{"compound": "Ge2S3", "space_group": "C2/m", "method": "r2SCAN+rVV10", "lowest optical phonon at the zone centre (negative if imaginary) [cm⁻¹]": 62.82}
{"compound": "monoclinic LaGaSe2", "space_group": "P21, monoclinic", "system": "P = 2 GPa", "method": "r²SCAN", "lowest optical phonon at the zone centre (negative if imaginary) [cm⁻¹]": 72.50}
{"compound": "gamma-MoC", "space_group": "P-6m2", "system": "-1% biaxial strain in the (0001) plane", "method": "HSE03", "lowest optical phonon at the zone centre (negative if imaginary) [cm⁻¹]": 546.3}
{"compound": "rutile germanium(IV) oxide", "space_group": "P42/mnm, tetragonal", "system": "-0.75% equibiaxial strain in (110)", "method": "GGA-PBEsol", "lowest optical phonon at the zone centre (negative if imaginary) [cm⁻¹]": 141.2, "mean electronic relative permittivity": 4.386, "long-wavelength refractive index (mean over directions)": 2.094, "experiment": "unstrained GeO2 (P42/mnm): electronic permittivity 4.1 (in the basal plane); unstrained GeO2 (crystalline, 6-coordinated Ge, P42/mnm): refractive index 2.016 (at 589 nm, mean over crystal directions if anisotropic)"}
{"compound": "monoclinic ScBiS2", "space_group": "C2/c, monoclinic", "system": "uniaxial strain ∥ [010]: -2.4%, transverse dimensions constant", "method": "MACE-MPA-0 (machine-learned potential)", "lowest optical phonon at the zone centre (negative if imaginary) [cm⁻¹]": 36.93}
{"compound": "tetragonal TaRhNiCu", "space_group": "I-4m2, tetragonal", "method": "MACE-MPA-0 (machine-learned potential)", "lowest optical phonon at the zone centre (negative if imaginary) [cm⁻¹]": 138.1}
{"compound": "cubic MgLuCu2", "space_group": "Fm-3m, cubic", "method": "GGA-PBEsol", "lowest optical phonon at the zone centre (negative if imaginary) [cm⁻¹]": 95.06}
{"compound": "A15 Mo3Ir", "system": "+2% [111] uniaxial strain", "method": "r²SCAN", "lowest optical phonon at the zone centre (negative if imaginary) [cm⁻¹]": 80.71}
{"compound": "monoclinic YScIn2N4", "space_group": "C2/m, monoclinic", "system": "+2.4% equibiaxial strain in (001)", "method": "r²SCAN", "lowest optical phonon at the zone centre (negative if imaginary) [cm⁻¹]": 97.33, "mean electronic relative permittivity": 8.215, "long-wavelength refractive index (mean over directions)": 2.866}
{"compound": "Ba2V2Se2OF2", "space_group": "I4/mmm", "system": "-0.75% uniaxial strain along [100]", "method": "r²SCAN", "remark": "not the ground state", "lowest optical phonon at the zone centre (negative if imaginary) [cm⁻¹]": 70.95}
{"compound": "rhombohedral Cd5ZnSSe5", "space_group": "R3, rhombohedral", "system": "+1% equibiaxial strain in (0001)", "method": "HSE12s", "lowest optical phonon at the zone centre (negative if imaginary) [cm⁻¹]": 41.37}
{"compound": "monoclinic Cd2Sn3O8", "space_group": "C2/m, monoclinic", "system": "P = 6 GPa", "method": "GGA-PBEsol", "lowest optical phonon at the zone centre (negative if imaginary) [cm⁻¹]": 98.78, "mean electronic relative permittivity": 4.428, "long-wavelength refractive index (mean over directions)": 2.104}
{"compound": "monoclinic ordered Mg1.5Cd0.5OS", "space_group": "C2, monoclinic", "method": "GGA-PBEsol", "lowest optical phonon at the zone centre (negative if imaginary) [cm⁻¹]": 91.80, "mean electronic relative permittivity": 4.594, "long-wavelength refractive index (mean over directions)": 2.143}
{"compound": "orthorhombic germanium ditelluride (GeTe2)", "space_group": "Pbcn, orthorhombic", "system": "[100], [001] shear strain component = +4.5%", "method": "vdW-DF3-opt2", "lowest optical phonon at the zone centre (negative if imaginary) [cm⁻¹]": 15.02}
{"compound": "zinc-blende carborundum", "system": "+0.5% equibiaxial strain in (111)", "method": "CAM-B3LYP", "lowest optical phonon at the zone centre (negative if imaginary) [cm⁻¹]": 808.4}
{"compound": "orthorhombic ordered ZnS0.2Te0.8", "space_group": "Imm2, orthorhombic", "method": "GGA-PBEsol", "lowest optical phonon at the zone centre (negative if imaginary) [cm⁻¹]": 43.37}